DFT results

Within r2SCAN+rVV10, H2O (P42nm) is found to have a volume of 6 Å³/atom. Experiment gives H2O (R-3) a volume of 8.32 Å³/atom (diffraction). Within DFT-r2SCAN, BaCo$_2$P$_2$ (I4/mmm, tetragonal) is found to have a volume of 18 Å³/atom.